Computed values

[mBEEF] Re₂SSeTe₂ (space group No. 2): mean electron effective mass = 1.43 electron masses
[r2SCAN meta-GGA] iron monoboride (FeB) (space group No. 63): density of states within about 0.2 eV of the Fermi level = 0.530 states/eV per atom, mean Fermi velocity = 3.733 10⁵ m/s, spin polarisation near the Fermi level = -46.44 %, largest spin moment on one atom = 1.850 μB [lab value: FeB (Pnma): ordered moment = 1.1 μB (for Fe, 4 K, magnetisation)]
[BEEF-vdW] Ga3N2P (space group Imm2), Te substituting for P, 1 in 5 (remark: doubtful: it includes the strain energy of another functional's geometry): substitution energy = 2.34 eV
[HSE06 hybrid DFT] GaRbF₃ (space group No. 1), Cuᵢ[0] center, 30 atoms per supercell: largest shift of a host atom = 1.408 Å
[r2SCAN meta-GGA] zinc molybdate (ZnMoO₄) (space group No. 14), (010) surface plane, film thickness 10.2 Å: electron affinity = 3.91 eV
[r²SCAN+rVV10] Ni₄MgP₂ (space group No. 166), (112̄0) surface plane, film thickness 3.8 Å: density of states within about 0.2 eV of the Fermi level = 0.544 states/eV per atom
[optPBE-vdW] CrAuTe₂ (space group No. 166) (remark: doubtful: it includes the strain energy of another functional's geometry): formation energy = -0.07 eV per atom
[HSEsol] Sn₂Si₆C₇Ge (space group No. 160), V_C[0] center (site 6 of 7), 48 atoms per supercell: density of states within about 0.4 eV of the Fermi level = 0.094 states/eV per atom